Simulation summary

compound, symmetry, system, functional, remark, result, expt.
V2Se, P4/nmm, lattice parameters set to Ta2Se values, SCAN+rVV10, -, average DOS within approximately ±0.2 eV of the Fermi level 0.856 states/eV per atom, -
Sn2Pb3SeTe4, R-3m, -, optB88-vdW, -, theoretical band gap 0.4 eV, -
TaCs3S2Se2, Fmm2, -, HSE06 hybrid DFT, -, softest optical mode frequency at q = 0 (negative if unstable) 32.82 cm⁻¹, -
Li2O (dilithium oxide), P42/mnm, -, OFR2, -, volume 9 Å³/atom, Li2O (Fm-3m): volume = 8.26 Å³/atom (diffraction)
Co4Nb2Ta2SiGe3, I-42m, -, DFT (PBEsol), -, volume 15 Å³/atom, -
MgZnIn, F-43m, -, PET-OMat-S (machine-learned potential), -, incompressibility 45 GPa, -
Ga2AlPSb2, P3m1, "+1.5% uniaxial strain along [1-100], other dimensions held", r2SCAN-L, -, average DOS within approximately ±0.2 eV of the Fermi level 0.037 states/eV per atom, -
NiTiGe, Pnma, "biaxial ε_∥ = -0.75%, (001) plane", PET-OMat-S+D3(BJ) (machine-learned potential), without LO-TO splitting, highest optical phonon frequency at Γ 331 cm⁻¹, -
MoTiSi4, F222, -, HSE06 hybrid DFT, -, volume 14 Å³/atom, -
Sn4NiPd, P4/mmm, at p = 4 GPa, r2SCAN meta-GGA, -, average DOS within approximately ±0.2 eV of the Fermi level 0.379 states/eV per atom, -
ZnMgS2, R3m, "biaxial ε_∥ = -1.5%, (0001) plane", AM05, -, volume 21 Å³/atom, -
HfZrSnTe6, P312, -, rVV10, -, formation energy per atom -0.5 eV atom⁻¹, -